HSEsol+SOC predicts that CdPbGeO<sub>4</sub> (Pmc2<sub>1</sub>) (-0.8% biaxial strain in the (100) plane) has a strain energy of 0.822 meV/atom and an average in-plane stress (tensile positive) of -1.227 GPa.
r2SCAN predicts that CsBiSeTe (R3m) (remark: doubtful) has a directionally averaged hole effective mass (harmonic mean) of 0.647 mₑ.
MACE-MPA-0 (machine-learned potential) gives Mg<sub>2</sub>SnSiP<sub>4</sub> (I-4) an E<sub>f</sub> of -0.4 eV atom⁻¹.
HSE06 gives Ni<sub>2</sub>Al (P-62m) a calculated E<sub>g</sub> of 0.0 eV.
mBEEF gives Pt<sub>4</sub>NiPd<sub>3</sub>Si<sub>4</sub> (I-42m) a calculated E<sub>g</sub> of 0.0 eV.
LDA predicts that Tl<sub>2</sub>CdZnF<sub>6</sub> (P4/mmm) (at 6 GPa) has a mean atomic volume of 14 A^3/atom.
Stillinger-Weber (force field) gives Hg<sub>2</sub>Zn<sub>3</sub>Se<sub>4</sub>Te (R3m) (at 4 GPa) (remark: without LO-TO splitting) a highest optical phonon frequency at Γ of 335 1/cm.
LDA predicts that antiferrodistortive strontium titanate (+3.6% shear strain between [110] and [001]) (remark: without LO-TO splitting) has a highest optical phonon frequency at Γ of 849 1/cm. In experiments on unstrained SrTiO3 (cubic perovskite, Pm-3m), the highest zone-centre phonon is 546 cm⁻¹ (earlier experimental reports).
DD-PBE0 gives silver phosphate (Ag<sub>3</sub>PO<sub>4</sub>) (P-3m1) (+0.5% uniaxial strain along [11-20]) a calculated minimum vertical band gap of 3.082 eV.
PBEsol predicts that La3Ni2 (Fmmm) has a DOS near E<sub>F</sub> (about ±0.4 eV) of 1.160 states/eV per atom and a highest Γ-point phonon frequency of the simulation cell of 113.7 1/cm.
MACE-MPA-0 (machine-learned potential) predicts that ZrAuCuAl (F-43m) (remark: without LO-TO splitting) has a highest optical phonon frequency at Γ of 224 1/cm.
HSE06+D3 gives PNO<sub>2</sub>F<sub>6</sub> (Cmmm) (at 1 GPa) a mean atomic volume of 12 A^3/atom.